Simulation summary

Crystal & Space group & System & Theory & Remark & Result & measured \\
\hline
PtSi4C4Sn & P3m1 & +1% biaxial strain in the (11-20) plane & PBEsol & - & atomic volume 12.8 A^3/atom & - \\
monoclinic aluminum niobate & - & - & HSE06 & - & computed band gap 5.12 eV & - \\
LaCo2SiAs & #107 & - & mBEEF & - & DOS near E_F (about ±0.2 eV) 0.502 states/eV per atom; spin polarisation near the Fermi level 1.08 %; largest atomic spin magnetic moment 0.883 μ_B & - \\
2H-gold & - & - & SevenNet-0 (machine-learned potential) & without LO-TO splitting & ω_max(Γ) 110 cm⁻¹ & - \\
PdTeSe & P3m1 & - & PET-MAD-S 1.6 (machine-learned potential) & - & formation enthalpy -0.34 eV per atom & - \\
Ga2BP3 & #36 & +1.5% uniaxial strain along [010] & PBEsol & - & atomic volume 16.9 A^3/atom & - \\
VTaCN & P-6m2 & - & LAK & - & computed band gap 0.00 eV & - \\
Rb4H4TeS3 & #1 & on the lattice of K4H4TeS3 & HSE06 & - & computed band gap 2.15 eV & - \\
CdZn3O4 & R3m & -1.6% biaxial strain in the (11-20) plane & SevenNet-l3i5 (machine-learned potential) & without LO-TO splitting & ω_max(Γ) 558 cm⁻¹ & - \\
In2CoNiSb2 & #160 & +0.5% biaxial strain in the (10-10) plane & HSE06 & - & computed band gap 0.00 eV & - \\
In2BC2 & #139 & - & PBEsol & - & crystallographic density D_x 6.601 g/cm^3; mean nearest-neighbour distance 1.783 Å; cell length a 3.551 Å; c 10.55 Å; average nearest-neighbor distance at the 5-coordinate In site 2.467 Å & - \\
L12 TiPt3 & - & +1% uniaxial strain along [111] & WC & - & DOS near E_F (about ±0.2 eV) 0.438 states/eV per atom; Fermi-surface average of v_F 2.495 10⁵ m/s & - \\
TiPtAl & #194 & - & PBEsol & - & DOS near E_F (about ±0.2 eV) 0.698 states/eV per atom & - \\
Ti4Cr4CN3 & I4mm & - & PBEsol & - & incompressibility 271 GPa & - \\
ordered Ga0.2Al0.8P0.4As0.6 & #119 & -0.75% uniaxial strain along [110] & LDA & - & E_strain 0.316 meV per atom; applied uniaxial stress (σ > 0 for tension) -0.619 GPa & - \\
LiZnSbO4 & I-4 & - & r2SCAN+rVV10 & doubtful: it includes the strain energy of another functional's geometry & formation enthalpy -1.65 eV per atom & - \\
CdZn5Te6 & #156 & on the lattice of MgZn5Te6 & PBEsol & - & lowest zone-center optical phonon frequency (negative if imaginary) 22.96 cm⁻¹ & - \\
CaAg2Ge2 & I4/mmm & +2% uniaxial strain along [110] & PBEsol & - & atomic volume 20.0 A^3/atom & unstrained CaAg2Ge2 (I4/mmm): volume = 20.49 Å³/atom (diffraction) \\
CaMg2P2 & P-3m1 & - & PBEsol & - & computed minimum direct energy gap 2.334 eV & - \\
ordered Ga0.5Al0.5P0.75Sb0.25 & #160 & - & evGW@r2SCAN & - & computed band gap 1.33 eV & - \\
ordered In0.5Al0.5P0.5As0.5 & #156 & - & HSE06 & - & computed minimum direct energy gap 2.036 eV & - \\
HfAgGa & #38 & - & MS-B86bl & - & DOS near E_F (about ±0.4 eV) 0.521 states/eV per atom & - \\
Ge2SiN4 & #74 & -1.5% biaxial strain in the (001) plane & PBEsol & - & E_strain 6.158 meV per atom; avg. in-plane stress (+ = tension) -7.176 GPa & - \\
TiCrNiAl & #216 & - & r2SCAN+rVV10 & doubtful: the gap is so narrow that the bands may be crossed or inverted & computed band gap 0.07 eV & - \\